Relaxed structures from a DFT study of interstitial W in GeSe2 (I-42d)

They can include metastable forms and reference structures, such as a clean host or a free molecule. Learned potentials proposed many of the starting structures, and made any amorphous part.

A periodic cell (Ge32Se64W, charge -3, net moment 1 μB), relaxed in r2SCAN+rVV10:
97
Lattice="0 -11.5864 -9.6418 -11.5864 0 -9.6418 11.5864 0 -9.6418" pbc="T T T"
Se -1.521 -10.138 -25.474
Se 1.23 -10.036 -23.223
Se -1.556 -7.28 -23.091
Se -4.349 -10.257 -23.044
Ge -2.939 -5.917 -21.736
Ge -2.867 -11.246 -21.439
Ge 2.995 -5.644 -21.278
W 0.41 -10.154 -20.878
Se 1.08 -7.683 -20.814
Se -7.215 -10.184 -20.47
Se -4.418 -7.329 -20.536
Se -1.393 -4.595 -20.546
Se 4.424 -10.28 -20.419
Se -1.847 -9.616 -20.048
Ge -0.024 -6.151 -19.364
Ge -5.773 -5.846 -19.278
Se 1.4 -10.094 -18.368
Se 1.515 -4.564 -18.415
Se 4.341 -7.073 -18.244
Se -1.31 -1.608 -18.178
Se -10.11 -10.165 -18.061
Se 7.282 -10.059 -18.091
Se -7.228 -7.274 -18.067
Se -4.256 -4.483 -18.093
Se -4.442 -10.231 -17.954
Se -1.482 -7.211 -17.851
Ge 5.721 -8.605 -17.05
Ge 0.087 -3.189 -17.025
Ge 0.013 -8.799 -16.94
Ge -5.867 -8.742 -16.782
Ge -5.555 -2.959 -16.779
Ge 5.82 -2.883 -16.782
Se 4.318 -10.081 -15.822
Se 7.156 -7.241 -15.752
Se -10.161 -7.137 -15.758
Se -1.433 -4.453 -15.813
Se 1.392 -1.615 -15.798
Se -1.411 -10.243 -15.677
Se 1.379 -7.311 -15.662
Se -7.16 -4.35 -15.686
Se -4.319 -7.341 -15.642
Se -4.112 -1.592 -15.592
Se -7.38 -10.03 -15.522
Se 4.357 -4.275 -15.548
Ge 8.583 -8.74 -14.602
Ge -2.845 -8.785 -14.453
Ge 2.9 -8.695 -14.523
Ge -8.635 -2.916 -14.497
Ge 8.688 -2.956 -14.383
Ge 2.855 -2.831 -14.392
Ge -8.738 -8.436 -14.323
Ge -2.436 -2.819 -14.207
Se -4.15 -4.486 -13.538
Se -7.17 -1.376 -13.409
Se 1.513 -10.167 -13.282
Se 4.327 -7.28 -13.259
Se 1.444 -4.417 -13.319
Se -4.288 -10.196 -13.202
Se -1.411 -7.374 -13.219
Se -7.242 -7.11 -13.155
Se 7.218 -4.381 -13.2
Se -9.981 -4.284 -13.195
Se 4.003 -1.19 -13.16
Se -0.803 -0.59 -12.528
Ge -2.892 -5.839 -12.143
Ge 2.889 -5.808 -12.067
Ge -8.611 -0.029 -12.105
Ge 8.751 -0.065 -12.016
Ge 2.579 -0.11 -11.464
Se -6.744 -4.056 -11.053
Se -1.436 -4.374 -10.936
Se 4.371 -4.399 -10.854
Se -10.036 -1.474 -10.883
Se -4.317 -1.392 -10.913
Se -1.369 -10.212 -10.844
Se -4.271 -7.183 -10.773
Se 1.45 -7.244 -10.847
Se 7.341 -1.501 -10.787
Se 1.988 -2.065 -10.199
Ge 0.149 -0.665 -9.894
Ge -0.073 -5.837 -9.678
Ge -5.681 -5.6 -9.689
Ge -11.5 -0.07 -9.647
Ge -5.807 -0.077 -9.618
Ge 5.914 -0.041 -9.584
Se -1.479 -7.358 -8.537
Se -1.483 -1.569 -8.444
Se 1.337 -4.54 -8.295
Se -4.266 -4.322 -8.261
Se -7.237 -1.459 -8.335
Se 4.579 -1.507 -8.312
Ge 0.027 -8.679 -7.252
Ge -0.034 -2.952 -7.178
Se 1.501 -1.488 -6.136
Se -1.412 -4.386 -5.898
Se -4.33 -1.459 -5.895
Se -1.412 -1.545 -3.557

A periodic cell (Ge32Se64W, charge -1, net moment 1 μB), relaxed in r2SCAN+rVV10:
97
Lattice="0 -11.5864 -9.6418 -11.5864 0 -9.6418 11.5864 0 -9.6418" pbc="T T T"
Ge -0.047 -8.857 -26.606
Se -1.422 -9.954 -25.012
Se 1.441 -10.142 -22.987
Se -1.445 -7.026 -22.881
Se -4.341 -9.954 -22.747
Ge 2.908 -11.557 -21.768
Ge -2.904 -11.491 -21.63
Se 1.362 -7.28 -20.651
Se 4.385 -10.181 -20.547
Se -7.361 -10.142 -20.464
Se -1.404 -10.076 -20.465
Se -4.21 -6.984 -20.463
Se -1.214 -4.123 -20.489
Ge -5.882 -11.543 -19.277
Ge 0.061 -11.526 -19.294
Ge 0.103 -5.831 -19.272
Ge 5.673 -5.845 -19.292
W -2.268 -2.35 -18.762
Se -4.392 -10.06 -18.168
Se -10.58 -10.616 -18.122
Se 1.474 -10.078 -18.055
Se -1.433 -7.237 -18.13
Se -7.073 -6.996 -18.107
Se 7.197 -10.004 -18.015
Se 4.238 -7.234 -18.029
Se 1.421 -4.557 -17.869
Se -3.947 -4.177 -17.863
Ge -0.435 -3.188 -17.107
Se -2.555 -0.866 -17.074
Ge -5.776 -8.598 -16.925
Ge 0.008 -8.64 -16.858
Ge 5.675 -2.908 -16.928
Ge 5.734 -8.606 -16.802
Ge -5.697 -2.837 -16.756
Se -10.098 -7.354 -15.926
Se 1.129 -1.656 -15.887
Se -7.242 -10.102 -15.831
Se -1.46 -10.101 -15.714
Se -4.32 -7.216 -15.665
Se -7.189 -4.352 -15.706
Se 4.27 -4.324 -15.655
Se 4.355 -10.1 -15.583
Se 1.44 -7.25 -15.578
Se 7.165 -7.107 -15.609
Se -1.451 -4.485 -15.266
Se -4.578 -1.512 -15.14
Ge -8.713 -8.721 -14.591
Ge 2.658 -2.904 -14.589
Ge -2.933 -8.72 -14.466
Ge -8.649 -2.904 -14.5
Ge 2.87 -8.709 -14.367
Ge 8.635 -8.479 -14.363
Ge -2.886 -2.991 -14.209
Se 4.186 -1.435 -13.472
Se -4.409 -10.234 -13.395
Se -7.277 -7.29 -13.353
Se -10.119 -4.43 -13.441
Se 7.266 -4.214 -13.333
Se 1.386 -10.128 -13.198
Se 4.336 -7.234 -13.207
Se 1.418 -4.386 -13.189
Se -7.32 -1.411 -13.229
Se -1.523 -7.37 -13.125
Se -1.481 -1.403 -13.141
Se -4.394 -4.361 -13.004
Ge -8.725 -5.851 -12.154
Ge 8.756 -5.522 -12.055
Ge 2.947 -5.747 -11.992
Ge -2.965 -5.904 -11.942
Se -1.385 -10.285 -11.031
Se -7.364 -4.413 -10.869
Se 4.407 -4.216 -10.876
Se 1.496 -1.39 -10.853
Se -4.448 -7.327 -10.776
Se 1.531 -7.243 -10.793
Se -1.495 -4.458 -10.774
Se 7.581 -1.66 -10.813
Se -10.162 -1.579 -10.845
Se -4.372 -1.354 -10.817
Ge 11.071 -0.566 -9.767
Ge 5.93 -0.007 -9.675
Ge 0.002 -5.872 -9.615
Ge 5.978 -5.506 -9.618
Se -1.465 -7.326 -8.465
Se -4.478 -4.351 -8.505
Se 1.452 -4.37 -8.488
Se -7.333 -1.435 -8.472
Se -1.387 -1.411 -8.491
Se 4.487 -1.443 -8.39
Ge 0.034 -2.895 -7.309
Se -1.476 -4.337 -6.195
Se -4.391 -1.457 -6.192
Se 1.504 -1.479 -6.102
Ge -2.89 -2.855 -5.008
Se -1.414 -1.412 -3.889
Ge -2.861 -0.029 -2.591
Ge 2.758 -0.045 -2.335

A periodic cell (Ge32Se64W, charge +1, net moment 1 μB), relaxed in r2SCAN+rVV10:
97
Lattice="0 -11.5864 -9.6418 -11.5864 0 -9.6418 11.5864 0 -9.6418" pbc="T T T"
Se -1.436 -10.263 -25.543
Ge -2.857 -8.904 -24.209
Se 1.397 -10.08 -22.979
Se -1.352 -7.53 -23.045
Se -4.325 -10.261 -22.946
Ge -2.793 -6.116 -21.791
Ge 2.801 -11.515 -21.722
Se -1.139 -4.597 -20.793
Se -4.358 -7.401 -20.552
Se -7.208 -10.173 -20.539
Se -1.446 -10.205 -20.483
Se 4.186 -10 -20.5
Se 1.582 -7.322 -20.519
Ge 5.627 -11.366 -19.224
Ge 0.171 -5.921 -19.241
Se -4.156 -4.157 -18.48
Se -1.736 -1.56 -18.454
Se -10.165 -10.155 -18.22
Se -7.196 -7.166 -18.174
Se -4.355 -10.16 -18.087
Se 7.178 -10.022 -18.078
Se -1.387 -7.287 -18.117
Se 1.441 -4.29 -18.118
Se 1.428 -10.19 -18.046
Se 4.351 -7.145 -18.031
Ge -5.795 -8.652 -16.965
Ge -0.163 -2.915 -17.025
Ge 0.004 -8.743 -16.85
Ge 5.782 -8.571 -16.814
Se -7.091 -4.296 -15.861
Se -7.236 -10.093 -15.757
Se -10.126 -7.269 -15.779
Se -4.354 -7.134 -15.841
Se 1.298 -1.452 -15.822
Se 4.363 -10.066 -15.656
Se 1.406 -7.254 -15.666
Se -1.528 -4.38 -15.749
Se -4.244 -1.393 -15.744
Se -1.523 -10.09 -15.638
Se 7.344 -7.27 -15.593
Se 4.356 -4.259 -15.598
Ge -2.914 -8.509 -14.554
Ge -8.555 -2.91 -14.559
Ge -8.69 -8.679 -14.533
Ge 2.88 -8.662 -14.459
Ge -2.892 -2.903 -14.501
Ge 2.766 -2.834 -14.548
Ge 8.663 -2.874 -14.36
Se -4.405 -9.953 -13.418
Se -7.191 -7.257 -13.36
Se -9.979 -4.405 -13.384
Se 1.469 -10.146 -13.275
Se 4.305 -7.189 -13.281
Se -1.472 -7.142 -13.28
Se -4.368 -4.299 -13.281
Se 1.374 -4.313 -13.327
Se -1.427 -1.495 -13.279
Se -7.166 -1.43 -13.337
Se 4.198 -1.363 -13.349
Se 7.449 -4.086 -12.615
Ge -3.001 -11.281 -12.079
Ge -8.592 -5.831 -12.091
Ge -2.923 -5.717 -12.051
Ge 2.839 -5.735 -12.119
Ge -2.875 -0.078 -12.052
Se 6.871 -1.137 -11.165
Se -1.465 -9.991 -10.871
Se 1.42 -7.179 -10.886
Se -7.231 -4.334 -10.858
Se 4.311 -4.33 -10.908
Se -10.118 -1.446 -10.927
Se 1.439 -1.431 -10.854
Se -4.354 -7.17 -10.839
Se -1.475 -4.297 -10.827
Se -4.33 -1.493 -10.829
W 8.718 -2.868 -10.671
Ge 5.844 -5.798 -9.822
Ge -0.023 -5.759 -9.656
Ge -5.778 -0.022 -9.664
Ge -5.776 -5.728 -9.607
Ge -0.024 -0.048 -9.6
Se -1.446 -7.207 -8.442
Se -4.336 -4.322 -8.355
Se 1.409 -4.331 -8.417
Se -1.465 -1.458 -8.35
Se -7.222 -1.439 -8.424
Se 4.336 -1.405 -8.449
Ge 5.931 -2.785 -7.382
Ge 0.01 -8.715 -7.333
Ge -5.78 -2.85 -7.184
Ge -0.029 -2.927 -7.168
Se 1.432 -1.499 -5.97
Se -1.474 -4.349 -5.905
Se -4.341 -1.406 -5.945
Se -1.641 -1.606 -3.046
Ge 2.935 -0.022 -2.478
Ge -0.052 -0.005 -0.131

A periodic cell (Ge32Se64W, charge +3, net moment 3 μB), relaxed in r2SCAN+rVV10:
97
Lattice="0 -11.5864 -9.6418 -11.5864 0 -9.6418 11.5864 0 -9.6418" pbc="T T T"
Se -1.45 -10.238 -25.463
Ge -2.915 -8.871 -24.205
Se -1.401 -7.415 -23.088
Se 1.396 -10.101 -23.002
Se -4.338 -10.225 -22.902
Ge -2.803 -6.119 -21.756
Ge 2.779 -11.546 -21.74
Se -1.12 -4.69 -20.77
Se 4.218 -10.041 -20.557
Se 1.574 -7.347 -20.564
Se -7.226 -10.191 -20.489
Se -1.438 -10.2 -20.497
Se -4.309 -7.389 -20.492
Ge 5.565 -11.388 -19.191
Ge 0.233 -6 -19.193
Se -4.2 -4.198 -18.408
Se -1.589 -1.604 -18.407
Se -10.215 -10.251 -18.142
Se -4.329 -10.162 -18.103
Se 1.454 -10.202 -18.063
Se 7.155 -10.084 -18.072
Se -1.359 -7.298 -18.069
Se 4.341 -7.181 -18.06
Se -7.161 -7.137 -18.14
Se 1.505 -4.327 -18.14
Ge -5.765 -8.669 -16.959
Ge -0.091 -3.035 -16.98
Ge 0.043 -8.781 -16.826
Ge 5.751 -8.606 -16.827
Ge 5.809 -2.906 -16.824
Se -7.243 -10.102 -15.786
Se -10.136 -7.285 -15.784
Se -4.343 -7.148 -15.817
Se -1.552 -4.41 -15.754
Se -7.091 -4.301 -15.826
Se 1.298 -1.502 -15.821
Se -4.241 -1.393 -15.752
Se -1.515 -10.12 -15.649
Se 4.364 -10.106 -15.648
Se 1.428 -7.28 -15.645
Se 7.308 -7.268 -15.647
Se 4.359 -4.319 -15.598
Ge -2.876 -8.517 -14.562
Ge -8.687 -8.693 -14.542
Ge -8.568 -2.908 -14.537
Ge -2.894 -2.901 -14.488
Ge 2.778 -2.895 -14.535
Ge 2.898 -8.693 -14.444
Ge 8.69 -2.899 -14.393
Se -4.39 -9.968 -13.44
Se -7.182 -7.283 -13.364
Se -9.976 -4.431 -13.388
Se 4.185 -1.371 -13.386
Se 1.477 -10.16 -13.254
Se -1.451 -7.16 -13.264
Se 4.32 -7.223 -13.256
Se -4.359 -4.318 -13.288
Se 1.377 -4.336 -13.284
Se -7.166 -1.463 -13.292
Se -1.431 -1.48 -13.291
Se 7.428 -4.173 -12.719
Ge -2.99 -11.268 -12.111
Ge -8.569 -5.842 -12.101
Ge 2.846 -5.777 -12.103
Ge -8.636 -0.027 -12.108
Ge -2.913 -5.733 -12.049
Ge -2.879 -0.071 -12.048
Se 6.914 -1.111 -11.127
Se -4.356 -7.189 -10.858
Se -7.225 -4.349 -10.852
Se 4.34 -4.334 -10.931
Se -10.134 -1.468 -10.939
Se 1.432 -1.452 -10.853
Se -1.484 -10 -10.843
Se 1.432 -7.199 -10.847
Se -1.466 -4.305 -10.834
Se -4.328 -1.499 -10.837
W 8.691 -2.9 -10.679
Ge 5.829 -5.801 -9.829
Ge -5.766 -0.04 -9.651
Ge -5.772 -5.758 -9.613
Ge -0.025 -5.762 -9.649
Ge -0.018 -0.044 -9.612
Se -1.462 -7.223 -8.455
Se 4.292 -1.474 -8.496
Se -4.324 -4.341 -8.375
Se 1.408 -4.348 -8.389
Se -7.198 -1.451 -8.386
Se -1.467 -1.458 -8.373
Ge -0.025 -8.719 -7.317
Ge 5.889 -2.769 -7.339
Ge -0.013 -2.895 -7.182
Se 1.435 -1.484 -5.953
Se -1.444 -4.347 -5.891
Se -4.35 -1.451 -5.89
Se -1.635 -1.625 -3.077
Ge -0.031 -0.002 -0.188

A periodic cell (Ge16Se32W), relaxed in r2SCAN+rVV10 with forces of up to 0.13 eV/Å left:
49
Lattice="-11.5864 0 0 0 -11.5864 0 -5.7932 -5.7932 9.6418" pbc="T T T"
Ge -11.373 -11.416 0.016
Se -10.137 -4.337 0.925
Se -4.527 -10.069 1.116
Se -4.386 -4.38 1.148
Se -7.321 -1.509 1.14
Se -7.333 -7.196 1.155
Se -1.21 -7.546 1.296
Se -9.81 -10.482 1.612
Se -1.151 -12.563 1.679
Ge -11.543 -3.039 2.306
Ge -5.842 -2.938 2.343
Ge -5.904 -8.607 2.411
Ge -11.323 -8.841 2.716
Se -2.244 -10.088 3.337
Se -9.945 -13.207 3.456
Se -4.374 -13.023 3.452
Se -13.061 -4.419 3.466
Se -9.95 -7.09 3.571
Se -7.255 -4.399 3.613
W -11.518 -11.177 3.664
Se -7.216 -10.04 3.742
Se -4.53 -7.129 3.659
Ge -2.825 -2.823 4.611
Ge -8.705 -8.563 4.906
Ge -3.147 -8.622 4.894
Ge -8.62 -2.994 4.924
Se -12.845 -12.743 5.582
Se -10.455 -10.133 5.716
Se -13.093 -7.247 5.931
Se -4.263 -4.241 5.885
Se -7.28 -12.961 5.976
Se -10.083 -4.377 6.135
Se -4.484 -10.026 6.296
Se -7.217 -7.308 6.255
Ge -8.87 -11.598 7.127
Ge -14.424 -11.518 7.068
Ge -14.502 -5.762 7.112
Ge -8.603 -5.763 7.384
Se -15.803 -13.087 8.241
Se -15.977 -7.185 8.302
Se -13.117 -15.922 8.368
Se -10.213 -13.118 8.373
Se -12.988 -10.167 8.368
Se -7.213 -15.821 8.548
Se -7.317 -10.351 8.505
Se -10.106 -7.179 8.547
Ge -17.33 -11.805 9.595
Ge -11.602 -11.645 9.591
Ge -11.71 -5.787 9.615

A periodic cell (Ge16Se32W), relaxed in r2SCAN+rVV10 with forces of up to 0.14 eV/Å left:
49
Lattice="-11.5864 0 0 0 -11.5864 0 -5.7932 -5.7932 9.6418" pbc="T T T"
Ge -5.572 -5.552 0.018
Ge -5.545 -11.602 0.059
W -2.261 -2.294 0.49
Se -10.514 -10.557 1.033
Se -4.155 -9.932 1.055
Se -1.457 -7.295 1.059
Se -7.002 -7.048 1.204
Se -10.182 -4.529 1.314
Se -6.958 -1.477 1.266
Se -3.887 -4.184 1.375
Ge -11.977 -3.129 2.095
Se -2.554 -12.44 2.168
Ge -11.55 -8.779 2.187
Ge -5.66 -8.62 2.368
Ge -5.635 -2.928 2.573
Se -10.339 -13.163 3.244
Se -9.966 -7.331 3.225
Se -7.108 -10.158 3.443
Se -4.219 -7.201 3.614
Se -7.252 -4.324 3.584
Se -12.823 -9.986 3.772
Se -12.981 -4.452 3.888
Se -4.519 -13.15 4.155
Ge -8.628 -8.725 4.577
Ge -8.864 -2.818 4.602
Ge -14.371 -8.604 4.882
Ge -14.366 -14.595 5.076
Se -7.209 -7.27 5.789
Se -10.186 -4.432 5.762
Se -7.366 -12.984 5.88
Se -10.105 -10.06 5.87
Se -4.209 -10.148 5.996
Se -12.91 -13.04 6.129
Se -12.954 -7.222 6.146
Se -4.251 -4.382 6.307
Ge -8.626 -5.75 6.951
Ge -8.658 -11.418 7.125
Ge -14.355 -11.549 7.273
Ge -14.418 -5.886 7.443
Se -7.127 -16.053 8.167
Se -15.932 -13.018 8.283
Se -7.036 -9.994 8.332
Se -10.028 -12.833 8.399
Se -9.872 -7.314 8.401
Se -13.001 -10.039 8.518
Se -15.826 -7.389 8.535
Se -12.86 -16.025 8.559
Ge -6.25 -6.326 9.444
Ge -17.31 -11.643 9.607

A periodic cell (Ge16Se32W, charge -2), relaxed in r2SCAN+rVV10 with forces of up to 0.26 eV/Å left:
49
Lattice="-11.5864 0 0 0 -11.5864 0 -5.7932 -5.7932 9.6418" pbc="T T T"
Ge -11.449 -5.918 0.017
Ge -5.551 -5.543 0.027
W -2.216 -2.42 0.463
Se -4.203 -9.907 1.011
Se -1.432 -7.365 1.046
Se -6.934 -1.302 1.033
Se -10.622 -10.705 1.205
Se -6.954 -6.996 1.281
Se -10.098 -4.596 1.351
Se -3.92 -4.184 1.393
Se -2.484 -12.474 2.119
Ge -11.917 -3.184 2.11
Ge -11.61 -8.863 2.288
Ge -5.555 -8.601 2.376
Ge -5.709 -2.741 2.362
Se -10.305 -13.227 3.3
Se -7.085 -10.156 3.342
Se -9.988 -7.425 3.254
Se -7.17 -4.254 3.507
Se -4.216 -7.126 3.72
Se -12.935 -9.921 3.934
Se -12.955 -4.45 3.94
Se -4.496 -13.053 4
Ge -8.547 -8.775 4.564
Ge -8.83 -2.913 4.642
Ge -14.433 -14.559 4.994
Ge -14.369 -8.442 5.063
Se -7.124 -7.232 5.613
Se -10.017 -10.172 5.804
Se -7.311 -13.063 5.907
Se -10.137 -4.513 5.858
Se -12.947 -13.022 6.046
Se -4.202 -10.082 6.083
Se -4.388 -4.334 6.152
Se -12.955 -7.061 6.371
Ge -8.617 -5.986 7.011
Ge -8.59 -11.475 7.146
Ge -14.353 -11.564 7.268
Ge -14.524 -5.619 7.525
Se -7.177 -16.172 8.208
Se -15.934 -13.063 8.244
Se -10.018 -12.853 8.418
Se -6.962 -10.07 8.407
Se -9.63 -7.729 8.353
Se -12.998 -10.049 8.519
Se -15.841 -7.315 8.482
Se -13.443 -15.643 8.883
Ge -11.408 -5.51 9.139
Ge -6.286 -6.438 9.46

A periodic cell (Ge16Se32W, charge -4), relaxed in r2SCAN+rVV10:
49
Lattice="-11.5864 0 0 0 -11.5864 0 -5.7932 -5.7932 9.6418" pbc="T T T"
Se -4.484 -4.283 0.912
Se -7.305 -7.469 1.047
Se -1.418 -1.293 0.993
Se -4.593 -10.57 1.118
Se -10.098 -4.203 1.188
Se -9.952 -10.149 1.267
Se -1.16 -7.109 1.295
Se -7.48 -1.476 1.4
Ge -5.947 -8.96 2.319
Ge -11.727 -2.868 2.299
Ge -11.355 -8.63 2.421
Ge -5.873 -2.971 2.375
Se -13.049 -10.058 3.341
Se -4.466 -7.381 3.313
Se -13.299 -4.187 3.382
Se -10.015 -7.042 3.544
Se -10.292 -13.041 3.563
Se -4.562 -13.154 3.721
Se -7.352 -4.316 3.69
Se -7.376 -10.026 3.836
Ge -2.971 -8.707 4.591
Ge -8.842 -14.431 4.877
Ge -8.669 -8.324 5.039
Ge -14.393 -14.292 5.06
Se -4.328 -4.582 5.625
Se -4.344 -10.245 5.725
Se -10.245 -9.982 5.714
Se -13.09 -7.311 5.77
Se -7.628 -12.799 6.082
Se -10.178 -4.317 6.054
Se -7.273 -6.985 6.286
Se -12.285 -12.162 6.643
Ge -14.557 -5.873 6.996
Ge -14.414 -11.291 7.29
Ge -9.018 -11.713 7.831
Ge -8.738 -5.511 7.764
W -11.205 -10.234 8.006
Se -10.53 -7.728 8.143
Se -6.737 -15.578 8.214
Se -15.876 -12.979 8.224
Se -13.039 -16.161 8.269
Se -7.149 -10.24 8.431
Se -15.896 -7.202 8.427
Se -13.454 -9.684 8.747
Se -9.527 -13.698 9.145
Ge -11.398 -12.338 9.344
Ge -17.274 -17.172 9.533
Ge -11.822 -6.25 9.499
Ge -17.188 -11.542 9.581

A periodic cell (Ge32Se64W, charge -4), relaxed in r2SCAN+rVV10:
97
Lattice="0 -11.5864 -9.6418 -11.5864 0 -9.6418 11.5864 0 -9.6418" pbc="T T T"
Ge 0.025 -8.678 -26.478
Se -1.529 -10.142 -25.428
Se 1.317 -10.07 -23.187
Se -1.567 -7.313 -23.07
Se -4.445 -10.21 -23.039
Ge -8.602 -11.585 -21.738
Ge -2.924 -5.921 -21.72
Ge -2.929 -11.226 -21.431
Ge 2.996 -5.583 -21.274
W 0.352 -10.21 -20.882
Se 1.223 -7.796 -20.824
Se -1.356 -4.617 -20.558
Se 4.427 -10.273 -20.471
Se -4.407 -7.323 -20.503
Se -7.233 -10.17 -20.417
Se -1.852 -9.639 -20.005
Ge 0.072 -6.214 -19.462
Ge 5.915 -11.583 -19.252
Ge -5.758 -5.829 -19.257
Se 1.543 -4.557 -18.473
Se 1.43 -10.102 -18.39
Se 4.335 -7.064 -18.266
Se -1.288 -1.615 -18.168
Se 7.283 -10.037 -18.086
Se -4.239 -4.452 -18.089
Se -10.107 -10.159 -18.012
Se -7.204 -7.246 -18.024
Se -4.449 -10.23 -17.936
Se -1.404 -7.21 -17.904
Ge 5.722 -8.574 -17.056
Ge 0.048 -8.819 -16.965
Ge 0.115 -3.227 -17.049
Ge -5.518 -2.905 -16.774
Ge 5.805 -2.884 -16.751
Ge -5.848 -8.732 -16.747
Se -1.432 -4.487 -15.863
Se 4.316 -10.053 -15.833
Se 7.169 -7.218 -15.761
Se 1.366 -1.647 -15.768
Se -1.393 -10.234 -15.676
Se -4.27 -7.328 -15.653
Se 1.381 -7.304 -15.663
Se -10.157 -7.128 -15.738
Se -7.133 -4.293 -15.695
Se -4.061 -1.573 -15.568
Se -7.358 -9.984 -15.465
Se 4.352 -4.287 -15.524
Ge 8.542 -8.752 -14.579
Ge -2.809 -8.771 -14.453
Ge 2.909 -8.671 -14.521
Ge 8.694 -2.95 -14.355
Ge 2.846 -2.846 -14.367
Ge -8.722 -8.384 -14.253
Ge -2.363 -2.845 -14.226
Se -4.109 -4.472 -13.523
Se -7.152 -1.325 -13.412
Se 1.52 -10.145 -13.28
Se 1.436 -4.441 -13.297
Se -4.262 -10.172 -13.194
Se -1.383 -7.364 -13.198
Se 4.334 -7.282 -13.224
Se -7.21 -6.961 -13.208
Se 7.228 -4.378 -13.171
Se -9.963 -4.208 -13.208
Se 3.991 -1.222 -13.124
Se -0.829 -0.517 -12.551
Ge -2.871 -5.835 -12.123
Ge 2.892 -5.808 -12.037
Ge 8.777 -0.042 -12.01
Ge 2.527 -0.106 -11.455
Se -6.707 -4.02 -11.066
Se -1.417 -4.374 -10.904
Se -10.021 -1.455 -10.882
Se -4.378 -1.394 -10.88
Se -1.339 -10.204 -10.822
Se 1.465 -7.243 -10.8
Se 4.377 -4.394 -10.835
Se 7.364 -1.47 -10.779
Se -4.252 -7.164 -10.742
Se 2.01 -2.089 -10.162
Ge 0.167 -0.699 -9.867
Ge -5.685 -5.571 -9.692
Ge -0.066 -5.838 -9.634
Ge -11.478 -0.067 -9.618
Ge -5.832 -0.085 -9.575
Se -1.473 -7.366 -8.506
Se -1.485 -1.599 -8.425
Se 4.609 -1.47 -8.317
Se -7.266 -1.442 -8.265
Se 1.342 -4.546 -8.247
Se -4.276 -4.305 -8.242
Ge -0.03 -2.95 -7.147
Se 1.504 -1.451 -6.152
Se -1.4 -4.386 -5.853
Se -4.34 -1.463 -5.86
Ge 2.97 -2.859 -4.87
Se -1.397 -1.536 -3.543

A periodic cell (Ge16Se32W, charge -4), relaxed in r2SCAN+rVV10 with forces of up to 0.14 eV/Å left:
49
Lattice="-11.5864 0 0 0 -11.5864 0 -5.7932 -5.7932 9.6418" pbc="T T T"
Ge -5.666 -11.507 0.322
Se -4.127 -3.932 0.845
Se -10.338 -4.352 1.037
Se -10.127 -10.13 1.091
Se -1.448 -1.434 1.056
Se -1.512 -7.375 1.165
Se -7.074 -1.469 1.408
Se -7.046 -7.436 1.635
Se -4.415 -10.141 1.711
W -5.78 -5.238 2.288
Ge -11.656 -2.885 2.332
Ge -11.672 -8.859 2.396
Ge -5.751 -2.749 3.041
Se -8.044 -5.052 3.221
Ge -5.915 -8.844 3.305
Se -10.133 -13.124 3.54
Se -3.857 -12.924 3.522
Se -10.317 -7.332 3.566
Se -12.839 -10.344 3.745
Se -4.267 -6.133 3.684
Se -12.957 -4.359 3.655
Se -7.776 -10.439 3.779
Ge -8.669 -3.185 4.522
Ge -2.901 -8.632 4.556
Ge -14.295 -14.415 4.915
Ge -9.003 -8.809 4.913
Se -6.759 -13.639 5.172
Se -4.263 -10.14 6.021
Se -7.378 -7.338 5.966
Se -12.924 -7.227 6.076
Se -10.111 -4.228 6.107
Se -12.903 -12.988 6.184
Se -4.094 -4.134 6.344
Se -10.359 -9.905 6.441
Ge -8.725 -11.768 6.766
Ge -8.707 -5.792 7.185
Ge -14.497 -11.571 7.28
Ge -14.231 -5.777 7.309
Se -7.187 -15.967 8.339
Se -7.363 -10.281 8.263
Se -10.192 -13.11 8.366
Se -15.841 -7.206 8.35
Se -15.975 -13.063 8.466
Se -10.085 -7.102 8.545
Se -13.098 -10.203 8.607
Se -12.933 -15.927 8.7
Ge -5.973 -11.635 9.513
Ge -11.242 -11.457 9.522
Ge -17.313 -5.815 9.552

A periodic cell (Ge16Se32W, charge -4), relaxed in r2SCAN+rVV10 with forces of up to 0.11 eV/Å left:
49
Lattice="-11.5864 0 0 0 -11.5864 0 -5.7932 -5.7932 9.6418" pbc="T T T"
Ge -11.414 -11.468 0.107
Ge -5.863 -5.946 0.12
Ge -11.47 -5.728 0.1
W -2.327 -11.461 0.544
Se -9.907 -9.822 0.885
Se -7.256 -1.601 0.855
Se -4.486 -10.611 1.05
Se -4.379 -4.33 1.052
Se -1.334 -7.15 1.319
Se -10.202 -4.287 1.401
Se -1.844 -2.112 1.427
Se -7.175 -7.283 1.504
Ge -5.871 -2.885 2.212
Ge -11.555 -8.867 2.266
Se -13.063 -10.579 2.87
Ge -11.7 -2.95 2.931
Ge -5.853 -8.591 3.229
Se -9.857 -12.623 3.339
Se -7.59 -10.693 3.321
Se -7.318 -4.24 3.517
Se -3.845 -7.204 3.619
Se -4.583 -13.112 3.674
Se -13.42 -4.682 3.695
Se -10.301 -7.641 3.849
Ge -8.683 -14.192 4.63
Ge -8.701 -9.197 4.734
Ge -13.966 -8.799 4.849
Ge -3.129 -3.064 4.787
Se -6.997 -7.725 5.38
Se -10.162 -4.115 5.687
Se -13.185 -13.153 5.864
Se -4.258 -10.037 5.988
Se -7.219 -13.057 6.135
Se -4.526 -4.35 6.163
Se -10.149 -10.215 6.322
Se -12.778 -7.005 6.556
Ge -8.193 -5.239 6.723
Ge -14.549 -11.624 7.104
Ge -14.493 -5.645 7.335
Ge -8.707 -11.746 7.411
Se -16.046 -7.153 8.332
Se -9.017 -6.94 8.253
Se -15.934 -13.003 8.409
Se -13.028 -10.343 8.393
Se -7.253 -10.225 8.517
Se -10.138 -13.205 8.643
Se -13.258 -15.777 8.669
Se -7.362 -15.448 8.672
Ge -11.628 -6.06 8.923
